Calculated properties

formula; symmetry; system; theory; remark; formation energy [eV/atom]; experimental value
BaAu2VSe4; I222; spins ferromagnetic; DFT (r2SCAN); doubtful: it includes the strain energy of another functional's geometry; -0.89; -
tetragonal silicon dioxide (SiO2); I41/amd; relaxed from I41/amd; r2SCAN+D3(BJ)-ATM; -; -2.98; SiO2 (phase not stated): formation enthalpy -910.9 kJ/mol (298 K)
LuCu5; F-43m; -; LDA+SOC; -; -0.19; formation enthalpy -113 kJ/mol (give or take 0.02, by direct synthesis calorimetry)
trigonal ScCaNaF6; P3; -; PET-MAD-S 1.6 (machine-learned potential); -; -3.99; -
Zn4N; Pm-3m; -; RPA@r2SCAN; doubtful: it includes the strain energy of another functional's geometry; 0.36; -
Ga4AlSb5; Cm; -; DFT (r2SCAN); -; -0.23; -
RuB2; Pmmn; -; TPSS; doubtful: it includes the strain energy of another functional's geometry; -0.27; -
orthorhombic SnAl2Cu3; Amm2; -; PET-OMAD-S (machine-learned potential); -; -0.02; -
In8Sn3; C2/m; -; DFT-PBEsol; doubtful: the k-mesh, or the interpolation on it, may be too coarse; -0.01; -
FeCo3Ru4Ni6; Pm; -; DFT (r2SCAN); -; 0.15; -
orthorhombic ZnCu2Mg3; Cmmm; -; WC; doubtful: it includes the strain energy of another functional's geometry; -0.06; -
H-phase Ti2SC; -; -; DFT (LDA); doubtful: it includes the strain energy of another functional's geometry; -1.51; -